Computed values

In experiments on CoFe (Pm-3m), the saturation moment per atom is 2.42 μB (ordered alloy).
Task: estimate the revPBE result for CoFe [Pm-3m].
Answer: magnetization M 2.16 μ_B/atom

Q: What does DFT-PBEsol give for a thin (110)-oriented layer of MnO (~9 Å thick, outermost Mn replaced by Co)?
A: The magnetization M is 1.86 μ_B/atom.

Q: What does DFT (LDA) give for a thin (110)-oriented layer of Ga₂Cu (~10 Å thick, outermost Ga replaced by Co)?
A: The magnetization M is 0.37 μ_B/atom.

As measured, NiMnSb (F-43m) has a saturation moment per atom of 1.317 μB (half-Heusler, MgAgAs-type C1b, single crystal, 2 K, SQUID-VSM magnetometry).
Task: estimate the DFT (LDA) result for half-Heusler NiMnSb.
Answer: magnetization M 1.33 μ_B/atom

Q: What does DFT-PBE give for the (101) surface of CuAl2-type CrSb2 [I4/mcm] (10.8 Å film)?
A: The magnetization M is 0.76 μ_B/atom.

Task: estimate the AM05 result for the (111) surface of CoPd3 [Pm-3m] (8.9 Å film).
Answer: magnetization M 0.79 μ_B/atom

Task: estimate the DFT (r2SCAN) result for tetragonal CoPd₅I₂ [I4/mmm, tetragonal].
Answer: magnetization M 0.53 μ_B/atom

Task: estimate the DFT-PBE result for orthorhombic Ce₂Ni₅Cu₅ [Amm2, orthorhombic].
Answer: magnetization M 0.02 μ_B/atom